Calculated properties

Pd-Ni-Ag-Sn compound PdNi3Ag2Sn2 (No. 6), (010)-plane biaxial strain: +0.75%
functional: revPBE
near-Fermi-level density of states (DOS, window half-width ≈ 0.2 eV): 0.627 states/eV per atom
E(ε) − E(0): 0.733 meV atom⁻¹
mean in-plane stress σ∥ (positive = tensile): 1.043 GPa

mercury zinc selenide (HgZnSe2) (No. 156), (0001)-plane biaxial strain: +2%
functional: PET-MAD-S 1.6 (machine-learned potential)
mean atomic volume: 27 Å³ per atom

Sc3RuIr2P3 (Amm2), -2% biaxial strain in the (010) plane
functional: DFT-PBEsol
mean atomic volume: 14 Å³ per atom

AlBNP (P3m1)
functional: MACE-MPA-0 (machine-learned potential)
ΔEf: -0.7 eV/atom

Ti4Si3Ge (P2/m)
functional: DFT-PBEsol
remark: doubtful: it includes the strain energy of another functional's geometry
ΔEf: -0.6 eV/atom

α-Sn (No. 227)
functional: GFN1-xTB (tight binding)
isotropic shear modulus μ (Hill approximation): 16.70 GPa
Young's modulus E in the Hill approximation: 45.77 GPa
second-order elastic constant C11: 74.68 GPa
second-order elastic constant C12: 50.80 GPa
second-order elastic constant C44: 20.92 GPa
Poisson's ratio (Voigt–Reuss–Hill average): 0.370
observed: C11 69 GPa (semiconducting form), C12 33 GPa (inelastic neutron scattering data), C44 36.2 GPa (gray tin); Sn (I41/amd): shear modulus 20 GPa, Poisson's ratio 0.36; Sn (β, I41/amd): Young's modulus 50 GPa

CSi3 (No. 156), under 3 GPa pressure
functional: DFT-PBE
near-Fermi-level density of states (DOS, window half-width ≈ 0.4 eV): 0.257 states/eV per atom

barium calcium silicide (Ba3CaSi8) (No. 65)
functional: DFT-PBEsol
near-Fermi-level density of states (DOS, window half-width ≈ 0.4 eV): 0.506 states/eV per atom

Ge3Pt4Si (No. 6), (001)-plane biaxial strain: +3%
functional: DFT-r2SCAN
mean atomic volume: 17 Å³ per atom

Co-Cu compound CoCu (No. 156), (0001)-plane biaxial strain: +1%
functional: DFT-PBE
calculated band-gap energy: 0.0 eV

copper selenide (Cu3Se2) (No. 113)
functional: DFT (LDA)
near-Fermi-level density of states (DOS, window half-width ≈ 0.2 eV): 0.827 states/eV per atom

ε-Bi2O3 (Pccn), +1% biaxial strain in the (100) plane
functional: PBE+D3
mean atomic volume: 19 Å³ per atom
observed: unstrained Bi2O3 (Pccn): volume 17.62 Å³/atom (293 K, diffraction)